At the r²SCAN level, cobalt platinum fluoride (CoPtF6) (space group #148) (biaxial ε∥ = +1.6%, (10-10) plane) (remark: without LO-TO splitting) shows a maximum zone-center phonon frequency (no LO-TO splitting) of 555 cm⁻¹.
Experimentally, LiNb3O8 (P21/c) has a band gap of 3.89 eV (powder, optical absorption edge). At the DD-RSH-CAM level, lithium niobium oxide (LiNb3O8) (space group #8) shows a calculated band gap of 5.0 eV.
At the GGA-PBEsol level, BaY3 (space group P4/mmm) shows a calculated band gap of 0.0 eV.
According to WC, scandium aluminum nitride (ScAlN2) (space group #123) (biaxial ε∥ = +2.4%, (001) plane) has an average volume per atom of 10 A^3/atom.
As measured, SrCrO4 (P21/c) has a highest zone-centre phonon of 970 cm⁻¹ (single crystal, Raman spectroscopy). According to r²SCAN, strontium chromium oxide (SrCrO4) (space group #141) (remark: without LO-TO splitting) has a maximum zone-center phonon frequency (no LO-TO splitting) of 953 cm⁻¹.
According to r²SCAN, strontium lead sulfide (Sr4PbS5) (space group #87) (remark: without LO-TO splitting) has a maximum zone-center phonon frequency (no LO-TO splitting) of 225 cm⁻¹.
According to r²SCAN, the Zr-Mo-Al compound Zr2Mo3Al (space group #166) (at the lattice parameters of Zr2V3Al) has an avg. NN distance rNN of 2.719 Å and an average Mo-site bond length (12 nearest neighbors) of 2.846 Å.
According to SevenNet-0 (machine-learned potential), La6As3P (space group Cm) (+1.5% uniaxial strain along [100]) has a strain energy of 0.670 meV/atom and a σ (uniaxial, tension positive) of 0.459 GPa.
According to GGA-PBEsol, the Pt-Al-Sn compound PtAlSn (space group #216) has an elastic-constant Debye temperature TD of 240.3 K.
At the GGA-PBEsol level, magnesium cadmium beryllium telluride (MgCd2Be2Te5) (space group #119) shows an elastic stiffness c13 of 38.12 GPa, an elastic stiffness c33 of 69.77 GPa, an elastic stiffness c44 of 21.17 GPa, a Poisson's ratio (Voigt–Reuss–Hill average) of 0.324, a polycrystalline longitudinal sound velocity of 3.693 km/s and a transverse wave speed cT in a polycrystalline solid of 1.887 km/s.
At the r²SCAN level, In3BP4 (space group #115) shows a min. optical phonon freq. at Γ (imag. as negative) of 53.34 cm⁻¹, a mean κ_lat (T = 300 K) of 6.521 W m⁻¹ K⁻¹, a 300 K lattice thermal conductivity (LTC) transverse to the c axis of 7.020 W m⁻¹ K⁻¹ and an isotopically pure lattice thermal conductivity κ_pure at 300 K, averaged over x, y and z of 6.535 W m⁻¹ K⁻¹.
According to WC, scandium gallium aluminum nitride (ScGaAl2N4) (space group #156) has a calculated band gap of 3.0 eV.
At the HSE12 level, rubidium lithium antimonide (RbLi2Sb) (space group #225) shows a calculated minimum direct band gap of 2.326 eV, a harmonic mean of the directional hole effective masses of 0.245 m₀, an elastic stiffness c11 of 61.36 GPa, an elastic stiffness c12 of 7.10 GPa and an elastic stiffness c44 of -1.59 GPa.
At the MACE-MPA-0 (machine-learned potential) level, Sr2CdO3 (space group I4/mmm) shows a Hill shear modulus of 55.83 GPa, a Hill-averaged Young's modulus of 138.0 GPa, an elastic stiffness c11 of 151.0 GPa, an elastic stiffness c12 of 50.03 GPa, an elastic stiffness c13 of 52.91 GPa and an elastic stiffness c33 of 173.1 GPa.
When unstrained BAs (F-43m) is measured, the smallest direct gap is 4.12 eV (298 K, ellipsometry). According to r²SCAN+D3(BJ)-ATM, c-BAs (+3% [001] uniaxial strain, lateral dimensions fixed) has a calculated minimum direct band gap of 3.247 eV.
At the GGA-PBEsol level, CdGaAlSe3Te (space group P1) shows a harmonic mean of the directional hole effective masses of 0.317 m₀.